First-principles data

Task: estimate the LDA result for AlGa₃N₄ (P4̄3m).
Answer: volume 10.9 Å³/atom

Task: estimate the HSE06 result for Li₂NbPO₆ (R3̄).
Answer: volume 8.8 Å³/atom

Q: What does r²SCAN give for Na₃AuO (Pm3̄m) (+2% biaxial strain in the (001) plane)?
A: The volume is 19.2 Å³/atom.

Task: estimate the PET-OMat-S (machine-learned potential) result for MoPt2-type VPt2 (Immm).
Answer: volume 14.7 Å³/atom
As measured, VPt2 (Immm) has a volume of 14.39 Å³/atom (diffraction).

Q: What does PBEsol give for Ta₂NbWRu₂ (Cmmm) (-3% uniaxial strain along [001])?
A: The volume is 15.7 Å³/atom.

Q: What does PET-OMat-S (machine-learned potential) give for LaCdGa2Al (I-4m2)?
A: The volume is 21.9 Å³/atom.

Q: What does PBEsol give for AuCd₂GaTe₄ (I4̄2m)?
A: The volume is 31.7 Å³/atom.

Q: What does PBEsol give for IrPdSi₂ (Pmc2₁)?
A: The volume is 14.3 Å³/atom.